First-principles data

silicon carbide [P-4m2] by MS2 → cell volume per atom 10.5 Å3/atom; vs lab value: SiC (R3m): volume 10.33 Å³/atom (diffraction)
Ni$_{2}$Pd$_{2}$Ti$_{3}$P$_{4}$ [Pm] by DFT (r2SCAN) → heat of formation -0.97 eV per atom
Ta6WMo [I4/mmm], -0.5% biaxial strain in the (110) plane by DFT (r2SCAN) → cell volume per atom 17.3 Å3/atom
orthorhombic BiNiO3 [Pnma] by DFT-PBEsol → density of electronic states g(E) within roughly 0.4 eV on either side of the Fermi level 0.487 states/eV per atom
Ba$_{2}$TlKBr$_{6}$ [R3] by hybrid DFT (HSE06) → cell volume per atom 43.6 Å3/atom
WSnS$_{3}$Se [R3m] by r²SCAN+D3(BJ) → mass density 6.334 g/cm3, average nearest-neighbour interatomic distance 2.518 angstrom, a 3.403 angstrom, lattice parameter c 37.47 angstrom, Sn-site bond length averaged over the 6 nearest neighbours 2.547 angstrom
Al2GaP2As [I4mm], +1.5% biaxial strain in the (110) plane, other dimensions held by hybrid DFT (HSE06) → computed bandgap 0.00 eV
Ti4NbW3Cu4 [P-1] by DFT-PBEsol → heat of formation -0.12 eV per atom